Task: estimate the r²SCAN result for Fe6LiN2Pt (space group #71).
Answer: V/N 11.1 A^3/atom

Task: estimate the r²SCAN result for RuOCl2F (space group P42/mnm).
Answer: formation energy -1.07 eV per atom

Task: estimate the PBEsol+DMFT at 600 K result for Ca2CoO4 (space group #139) (double counting: following, kelvin: 600).
Answer: magnetic-ion character at the poorer band edge in DMFT, set to 0 if gapless or if a wide band determines the gap 0.0 %

Task: estimate the r²SCAN result for Mn2SSe2 (space group #166).
Answer: formation energy -0.79 eV per atom

Task: estimate the r²SCAN linear response, mean field result for O3RaRe (space group #221).
Answer: Néel temperature in the mean-field approximation (linear response) 1419 K

Task: estimate the PBE result for GaNi12Si6 (space group #166).
Answer: formation energy -0.34 eV per atom

Task: estimate the r²SCAN result for Re6Co6Si (space group R-3m).
Answer: calculated density 15.87 g/cm³, ΔE vs. competing phases 45 meV atom⁻¹, E_coh per atom 6.06 eV per atom and density of states at the Fermi level 0.74 per eV per atom

Task: estimate the r²SCAN result for TlOF (space group R-3m).
Answer: formation energy -1.34 eV per atom

Q: What does r²SCAN+rVV10, from the elastic constants give for NaPt2AlO6 (space group C2/m)?
A: The vL (polycrystal) is 4.31 km s⁻¹, the polycrystalline shear wave velocity vs is 2.51 km s⁻¹ and the Debye characteristic temperature from elastic data is 290 K.

Task: estimate the r²SCAN result for Mn5Te8 (space group #164).
Answer: net magnetization 1.47 Bohr magnetons per atom

Task: estimate the r²SCAN+D4 result for I2O5 (space group #7).
Answer: frequency of the lowest-lying optic mode at the zone centre 44 cm⁻¹ and maximum zone-center phonon frequency without the nonanalytic correction 856 cm⁻¹
In experiments on I2O5 (P21/c), the highest zone-centre phonon is 834 cm⁻¹ (Raman spectroscopy).

Q: What does r²SCAN give for Ge2LaNi (space group #63)?
A: The formation energy is -0.81 eV per atom.

Task: estimate the HSE06 result for C2CaMgO6 (space group #155).
Answer: calculated band-gap energy 7.06 eV

Q: What does r²SCAN+U give for Al2O4Sr (space group #182)?
A: The formation energy is -3.36 eV per atom.
Experimentally, Al2O4Sr (SOL-A) has a formation enthalpy of -559.4 kcal/mol (298 K).

Task: estimate the r²SCAN+rVV10 result for Hf9Os7Hg2Sb2 (space group P4mm).
Answer: formation energy -0.56 eV per atom

Task: estimate the r²SCAN result for α-Co2Si.
Answer: calculated density 7.74 g/cm³, E_coh per atom 5.02 eV per atom and density of states at the Fermi level 0.47 per eV per atom
Experimentally, Co2Si (Pnma) has a density of 7.28 g/cm³ (273 K).